Computed values

SnSr3Se2S2 in Fmm2 was studied in HSE06, where its net spin moment equals 0.00 μB/atom.
CaMgH in P4/nmm was studied in r2SCAN, where its net spin moment equals 0.00 μB/atom.
β-erbium dihydride in Fm-3m was studied in r2SCAN (remark: 4f moments left out), where its net spin moment equals 0.00 μB/atom.
Within r2SCAN, In2Se5 in I4/m is found to have a net spin moment of 0.00 μB/atom.
Na2TaNbS4 in Pmma was studied in r2SCAN, where its net spin moment equals 0.00 μB/atom.
Within HSE06, Ti2BiLiO6 in R3 is found to have a net spin moment of 0.00 μB/atom.
Within PBE, Y2NH2 in P-3m1 is found to have a net spin moment of 0.00 μB/atom.
Within r2SCAN, Au3Cs in P-62m is found to have a net spin moment of 0.00 μB/atom.
Within PBEsol, BaMg4Cd4 in I4/mmm is found to have a net spin moment of 0.00 μB/atom.
Pt2SrB2 in I4/mmm was studied in r2SCAN, where its net spin moment equals 0.00 μB/atom.
Within PBE, Li3B2H in Cmcm is found to have a net spin moment of 0.00 μB/atom.
Within r2SCAN, SrIr3Ge2 in P6/mmm is found to have a net spin moment of 0.00 μB/atom.
Within r2SCAN, HfZnCu2Te4 in P-42m is found to have a net spin moment of 0.00 μB/atom.
Within PBE, AuLiGe in F-43m is found to have a net spin moment of 0.00 μB/atom.
AlBaSiF in P3m1 was studied in r2SCAN+rVV10, where its net spin moment equals 0.00 μB/atom.
Within rev-vdW-DF2, InGaSeS in P-3m1 is found to have a net spin moment of 0.00 μB/atom.
Within HSE06, GaLiGeO4 in Imma is found to have a net spin moment of 0.00 μB/atom.
Within r2SCAN, SnCu2S4 in P-3m1 is found to have a net spin moment of 0.00 μB/atom.
Within r2SCAN, Al7Ni3 in Im-3m is found to have a net spin moment of 0.00 μB/atom.
SnRh in P63/mmc was studied in PBEsol, where its net spin moment equals 0.00 μB/atom.
Mo3Na4O10Cl2 in Fmm2 was studied in r2SCAN, where its net spin moment equals 0.00 μB/atom.
Within r2SCAN+rVV10, MnFeCoSi in F-43m is found to have a net spin moment of 1.00 μB/atom. Measurements on it find a saturation moment per atom of 0.925 μB (quaternary Heusler, Y-type (LiMgPdSn)).
Within r2SCAN+rVV10, sodium arsenide (Na3As) in Fm-3m is found to have a net spin moment of 0.00 μB/atom.
HfZrRu2H6 in Amm2 was studied in r2SCAN, where its net spin moment equals 0.00 μB/atom.
Within r2SCAN+rVV10, SnCdS3 in R-3 is found to have a net spin moment of 0.00 μB/atom.
Within r2SCAN+rVV10, CdSr2As2 in Cmc21 is found to have a net spin moment of 0.00 μB/atom.
HfLuO3F in P21 was studied in r2SCAN, where its net spin moment equals 0.00 μB/atom.
Pt2MgLi3Ge2 in R3m was studied in PBEsol, where its net spin moment equals 0.00 μB/atom.
Within r2SCAN+rVV10, CaSn2F6 in Cmc21 is found to have a net spin moment of 0.00 μB/atom.
anti-K2NiF4-type Sr4Sb2O was studied in r2SCAN+rVV10, where its net spin moment equals 0.00 μB/atom.
Mg3Ag12Hg3Ga2 in R32 was studied in r2SCAN, where its net spin moment equals 0.00 μB/atom.
Within r2SCAN+rVV10, AlTlSe2 in I4/mcm is found to have a net spin moment of 0.00 μB/atom.